When TaMoSi3C5 [P3m1, No. 156] is calculated with HSE (remark: doubtful: the average over energy may be far from the value at the Fermi level itself, and can even change the other way), the D(E) averaged from about 0.2 eV below to about 0.2 eV above EF is 0.185 states/eV per atom.
When zirconium nickel germanide (Zr3Ni4Ge4) [Immm, No. 71] (+3% shear deformation between [100] and [010]) is calculated with GGA-PBEsol, the D(E) averaged from about 0.4 eV below to about 0.4 eV above EF is 0.440 states/eV per atom, the strain energy per atom is 4.890 meV atom⁻¹ and the tangential stress is 3.547 GPa.
We ran BEEF-vdW on YTaN2O [P4mm, No. 99] and found that its computed Eg^dir is 1.772 eV. In the lab, YTaN2O (alloy, Pnma) shows a band gap of 2.1 eV (diffuse reflectance).
We ran GGA-PBEsol on Na3BrI2 [Imm2, No. 44] (in the Ag3BrI2 lattice) and found that its computed Eg^dir is 3.988 eV.